DFT results

MoFeCoPb (F-43m), in the CrFeCoPb lattice by HSE06 hybrid DFT -> density of states within about 0.2 eV of the Fermi level 0.550 states/eV per atom, spin polarisation near the Fermi level -3.92 %, largest spin moment on one atom 3.062 μB
CaZn3SeTe3 (R3m), at 4 GPa by r2SCAN meta-GGA -> calculated smallest direct gap 2.096 eV
Ba2AgAuO4 (C2/m), sheared by +2.25% between the [100] and [001] axes by PBE0+SOC (remark: without LO-TO splitting) -> top optical phonon 580 cm⁻¹
MoPt2 (Immm), under uniaxial strain of -1.5% in the [100] direction by BEEF-vdW -> density of states within about 0.2 eV of the Fermi level 0.667 states/eV per atom, mean Fermi velocity 4.918 10⁵ m/s, energy relative to the unstrained cell 3.640 meV/atom, uniaxial stress, positive in tension -5.211 GPa
Ca6Se3O2 (C2/m), +1% equibiaxial strain in (001) by GW (G0W0@HSE06) -> calculated band gap 1.50 eV
Sr2Cu2MgO2Se2 (I4/mmm) by DFT (PBEsol) -> mean electron mass 0.18 electron masses
alpha-cesium antimony chloride (P-3m1) by r2SCAN meta-GGA -> volume 33.5 Å³ per atom [experimental value: Cs3Sb2Cl9 (P321): volume = 33.68 Å³/atom (diffraction)]
VSe (P63/mmc) by BLYP (remark: not the ground state; without LO-TO splitting) -> top optical phonon 228 cm⁻¹
cyanogen (C2N2) (Pbca), at 3 GPa by r2SCAN+D3(BJ) -> calculated band gap 4.21 eV
SrZn2N2 (P-3m1) by PET-OMAD-S (machine-learned potential) -> bulk modulus 120 GPa
zinc silicon nitride (ZnSiN2) (P3m1), under uniaxial strain of +1.5% in the [11-20] direction by r2SCAN meta-GGA -> lattice constant a 3.044 Å, lattice constant c 5.210 Å, density 4.777 g/cm³, mean distance to the nearest neighbour 1.776 Å, shortest distance from Si to its first shell of neighbours 1.646 Å, longest distance from Si to its first shell of neighbours 1.646 Å
MoPd5 (Cmmm) by EAM (force field) (remark: without LO-TO splitting) -> top optical phonon 207 cm⁻¹
Ca2Cu2In (Immm) by r2SCAN+SOC -> energy of formation -0.30 eV per atom
MnAlTe (F-43m) by MACE-MPA-0 (machine-learned potential) (remark: not the ground state) -> energy of formation 0.47 eV per atom
MgYNO (P4/mmm) by DFT-LDA -> mean electron mass 0.23 electron masses
IrAuIn2 (Fm-3m) by HSE06 hybrid DFT -> density of states within about 0.2 eV of the Fermi level 0.327 states/eV per atom, mean Fermi velocity 10.67 10⁵ m/s
VAg3 (Pm-3m), in the VPd3 lattice by DFT (PBEsol) -> calculated band gap 0.00 eV
Ba6NaCd2In3 (Immm), +2% equibiaxial strain in (010), other strain components zero by HISS+SOC -> density of states within about 0.4 eV of the Fermi level 0.726 states/eV per atom, energy relative to the unstrained cell 4.497 meV/atom, mean in-plane stress, positive in tension 0.826 GPa
K2BaMoWO8 (R3m) by HSE06 hybrid DFT -> energy of formation -2.38 eV per atom
Ga2BP3 (I-4m2) by r2SCAN meta-GGA -> density 3.926 g/cm³, mean distance to the nearest neighbour 2.200 Å, lattice constant a 3.607 Å, lattice constant c 15.82 Å, mean distance from the Ga site to its 4 nearest neighbours 2.309 Å
Cs2AgAuTiS4 (C222), at 0.5 GPa by r2SCAN meta-GGA -> longest distance from Ag to its first shell of neighbours 2.556 Å, change in volume -1.696 %
tetragonal rutile tin dioxide by r2SCAN+D3(BJ)-ATM -> highest zone-centre vibration of the computed cell 770.1 cm⁻¹
Zn3Se2Te (C222) by DFT (PBEsol) -> elastic Debye temperature 272.0 K
RuCoNiAl3 (P4mm), +2% equibiaxial strain in (001) by HSE12 -> volume 12.4 Å³ per atom